CuO5Ti2 (C2/c, no. 15) by hybrid DFT (HSE06) → mean atomic volume 10.6 Å3/atom
O7Sr3Zr2 (Ccce, no. 68) by hybrid DFT (HSE06) → computed direct band gap 5.51 eV, theoretical density 5.25 g/cm^3, formation energy ΔEcp relative to the most competing phases 13 meV/atom
AuGa2Tb (Cmcm, no. 63) by DFT (r2SCAN) → mean atomic volume 19.1 Å3/atom
B2Ca3Ni6Si (R-3m, no. 166) by DFT (r2SCAN) → magnetic moment 0.00 μB per atom
Ag4Ba3Bi4 (Immm, no. 71) by DFT (r2SCAN) → E_f -0.63 eV atom⁻¹
LiB6 (Pm-3m) by DFT (r2SCAN) → theoretical density 1.70 g/cm^3, cohesive energy 5.54 eV atom⁻¹, density of states at the Fermi level 0.144 per eV per atom
Bi5La3Mg (P63/mcm, no. 193) by r2SCAN+rVV10 → shear modulus 17 GPa, Young's modulus 46 GPa
InSc2Se4 (C2/m, no. 12) by DFT (r2SCAN) → bulk elastic modulus 43 GPa
Hf3InN2 (P63/mmc, no. 194) by r2SCAN+rVV10 → mean atomic volume 14.8 Å3/atom
Fe4MnSi3 (1 0 0) surface (Amm2, no. 38) by DFT (r2SCAN) → ΔE_COOH* (r2SCAN) -1.43 eV, ΔE_HCOO* (r2SCAN) -2.50 eV, COOH adsorption energy minus HCOO adsorption energy with the r2SCAN meta-GGA functional 1.069 eV
Al2Cu2S3Te (C2, no. 5) by hybrid DFT (HSE06) → computed bandgap energy 2.44 eV
AlO (Pnnm, no. 58) by DFT (r2SCAN) → bulk elastic modulus 75 GPa
Zr3Te (I-4), (110) surface by DFT (r2SCAN) → surface formation energy 1.31 J/m^2
Ba3CoNb2O9 (P-3m1), (0001) surface by DFT (r2SCAN) (remark: may be polar) → surface formation energy 1.43 J/m^2
schiavinatoite (BNbO4) by hybrid DFT (HSE06) → computed direct band gap 4.32 eV, computed band gap including spin-orbit coupling 4.29 eV
BeGeN2 (Pna21, no. 33) by hybrid DFT (HSE06) → magnetic moment 0.00 μB per atom
CaMoO3 (Pnma) by r2SCAN+U → OH adsorption free energy -0.59 eV, OER overpotential 1.42 V, free energy change from *OH to *O 0.59 eV
Ge4Ni6U (0001) surface (P-6m2, no. 187), slab: large by DFT (r2SCAN) → F adsorption energy (r2SCAN) -2.06 eV
SrTi5O11 (P21/c) by evGW0 from r2SCAN → lowest direct quasiparticle bandgap at the evGW₀ level 4.86 eV
marcasite-type N2Ru (1 0 1) surface by DFT (r2SCAN) (remark: on (101), O next to Ru, H to N) → energy of dissociatively adsorbed H2O with adjacent fragments, using the r²SCAN functional -0.29 eV
As6Ca5Ga2 (Pbam, no. 55) by the study of doping limits (r2SCAN, against HSE06's band edges) → CBM energy minus n-type Fermi-level pinning energy -0.34 eV, p-type doping limit relative to the valence band maximum -0.65 eV
CdAl2Br8 (Pc) by r2SCAN+rVV10 → shear modulus 8 GPa, Young's modulus 19 GPa
Ba3Fe3N5 (P-1, no. 2), neutral N vacancy (V_N) by DFT (r2SCAN) → vacancy-induced Δμ_tot 0.64 μB
Ca2Mg2Zn15 (R-3m, no. 166) by DFT (r2SCAN) → E_f -0.20 eV atom⁻¹
BaSbTe3 (P212121, no. 19), neutral Te vacancy (V_Te) by r2SCAN+rVV10 → vacancy-induced Δμ_tot 0.00 μB
Ba2O18Ru7 (P-1, no. 2) by DFT (r2SCAN) → shear modulus 71 GPa, Young's modulus 180 GPa
ScVO4 (Cmcm) by a search for surface states (r2SCAN) (remark: may differ on a face or cut of like energy) → computed portion of the bandgap spanned by surface states 0.67 eV, computed intrusion of filled surface bands into the bulk gap 0.67 eV, computed in-gap extent of unoccupied surface states below the bulk CBM 0.00 eV
m-Li2O3Zr by r2SCAN0 → computed bandgap energy 6.74 eV; vs measured: smallest direct gap 5.5 eV (powder, UV-vis diffuse reflectance)
Be2C (1 1 1) surface (Fm-3m, no. 225) by band alignment in G0W0 (on r2SCAN's bands) → G0W0 ionization potential 4.29 eV, EA (G0W0, most stable surface) 2.08 eV
Al5Mn3 (P4/mmm, no. 123), nonmagnetic calculation by DFT (r2SCAN) → E_f -0.01 eV atom⁻¹
BiCa2FeS5 (Pnma, no. 62) by r2SCAN+rVV10 → magnetic moment 0.00 μB per atom
GaAlSb2 (I-42d) by r2SCAN+rVV10 → E_f -0.22 eV atom⁻¹